compound, symmetry, system, method, remark, result, expt.
Si5Ge3Sn2, No. 160, -1.2% uniaxial strain along [0001], DFT (r2SCAN), -, volume per atom 23.5 Å³/atom, -
Pb2SnTiO6, Amm2, -, DFT (PBE), doubtful, hole conductivity effective mass (directional harmonic mean) 0.721 m_0, -
monoclinic SrBiO3, -, +4.5% biaxial strain in the (001) plane, HSE06@PBE, -, calculated lowest direct bandgap 1.609 eV, -
Y2InGa3N6, No. 157, -, DFT (PBE), doubtful: it includes the strain energy of another functional's geometry, formation energy -0.61 eV per atom, -
trigonal LiNbO3, -, +6.75% shear strain between [1-100] and [0001], DFT (PBE), doubtful, hole conductivity effective mass (directional harmonic mean) 3.329 m_0, -
HfZrNbN3, No. 11, -, DFT (PBE), -, volume per atom 11.5 Å³/atom, -
HfZr4N5, No. 87, "-1.5% uniaxial strain along [001], other dimensions held", DFT-LDA, -, "near-Fermi-level density of states (DOS, window half-width ≈ 0.2 eV) 0.300 states/eV per atom; strain energy per atom 5.612 meV atom⁻¹; uniaxial stress (tension positive) -10.63 GPa", -
La3Ag, P63/mmc, -, DFT (PBEsol), -, lattice parameter a 7.157 angstrom; c 5.199 angstrom; crystal density 7.554 g cm⁻³; average nearest-neighbor distance ⟨d_NN⟩ 3.239 angstrom; shortest bond length from Ag to its first coordination sphere 3.239 angstrom; maximum first-shell Ag–neighbour separation r_max 3.581 angstrom, -
ThGa2, No. 191, -0.75% biaxial strain in the (0001) plane, PET-OMat-S (machine-learned potential), -, "strain energy per atom 1.498 meV atom⁻¹; average in-plane normal stress (+ tensile, − compressive) -1.448 GPa", -
Cd4TeS3, No. 215, +1.6% uniaxial strain along [111], PBE+D3(BJ), -, electron effective mass m* 0.09 m_0, -
WMoS2Se2, No. 164, -0.5% uniaxial strain along [1-100], DFT (r2SCAN), -, calculated bandgap energy 0.55 eV, "WMoS2Se2 (alloy, P63/mmc): optical gap 1.74 eV (nanostructure, UV-Vis absorbance)"
InSc2N3, No. 156, -, DFT (PBEsol), -, crystal density 4.667 g cm⁻³; average nearest-neighbor distance ⟨d_NN⟩ 2.100 angstrom; lattice parameter a 3.471 angstrom; c 8.416 angstrom; average Sc-site bond length (4 nearest neighbors) 2.101 angstrom, -
Pd2FeCo, No. 25, -, PET-OMat-S (machine-learned potential), -, volume per atom 13.6 Å³/atom, -
PbBi2Te4, -, two-dimensional crystal, HSE06@PBE, -, calculated lowest direct bandgap 1.558 eV, -
HfC, P63mc, -0.5% biaxial strain in the (0001) plane, DFT (PBE), -, "strain energy per atom 0.346 meV atom⁻¹; average in-plane normal stress (+ tensile, − compressive) -0.702 GPa", -
Zr3V2HgPb3, No. 193, -, DFT (PBE), -, volume per atom 21.3 Å³/atom, -
Au4InAg, No. 146, -, PET-OMAD-S (machine-learned potential), -, formation energy -0.10 eV per atom, -
Zr2Fe, No. 140, -, PET-OMat-S (machine-learned potential), -, volume per atom 18.7 Å³/atom, volume 19.01 Å³/atom (diffraction)
2H-WSe2, No. 194, -, DFT-LDA, -, calculated bandgap energy 0.84 eV, band gap 1.2 eV (layer-type)
In2PSb, No. 156, P3m1 order with 25% unlike pairs, DFT (PBE), -, volume per atom 31.3 Å³/atom, -
ZrSnS4, -, "two-dimensional crystal, on the lattice of TiSnS4", DFT (PBE), -, average nearest-neighbor distance ⟨d_NN⟩ 2.545 angstrom; thickness excluding van der Waals radii 3.043 angstrom; average Zr-site bond length (6 nearest neighbors) 2.566 angstrom, -
Li2ScTa, Pmm2, +1.5% uniaxial strain along [100], vdW-DF2, "doubtful: the average over energy may be far from the value at the Fermi level itself, and can even change the other way", "near-Fermi-level density of states (DOS, window half-width ≈ 0.2 eV) 0.913 states/eV per atom", -
In8SeSTe6, No. 35, at 2 GPa, DFT (r2SCAN), -, volume per atom 29.7 Å³/atom, -
EuLiO2, No. 166, -, DFT (PBE), -, volume per atom 16.3 Å³/atom, -